cubic BeAl2O4 in Fd-3m by r2SCAN → computed bandgap energy 7.64 eV; vs measured: BeAl2O4 (Pnma): band gap 9.0 eV (single crystal, 300 K, estimate from VUV reflection and luminescence excitation spectra)
B6P in R-3m by r2SCAN → mass per unit volume 2.61 g/cc, decomposition energy (negative if stable) -188 meV per atom; vs measured: density 2.599 g/cm³ (boron carbide type, 300 K, pycnometric)
orthorhombic Al2Cr3O12 in Pbcn by r2SCAN → mass per unit volume 3.46 g/cc, decomposition energy (negative if stable) 27 meV per atom, cohesive energy 5.22 eV/atom
monoclinic Cs3Ti10O10N5 in C2/m by r2SCAN → net spin moment 0.00 μB per atom
triclinic Ga7TcSi7O24(PO4) in P1 by r2SCAN → average volume per atom 11.2 Å³/atom
hexagonal Ni2Rh2As5 in P-6m2 by r2SCAN → mass per unit volume 7.89 g/cc, decomposition energy (negative if stable) 137 meV per atom, cohesive energy 4.17 eV/atom, density of states at the Fermi level 0.45 per eV per atom
tetragonal NaMgP in P4/nmm by r2SCAN → B_0 41 GPa
Li6InN3 in P-1 by r2SCAN → mass per unit volume 3.39 g/cc, cohesive energy 3.04 eV/atom